Calculated properties

In the lab, WO3 (P6/mmm) shows a band gap of 2.81 eV (nanostructure, UV-vis diffuse reflectance). hexagonal WO3 in P6/mmm was studied in GGA-PBE, where its theoretical band gap equals 0.7 eV.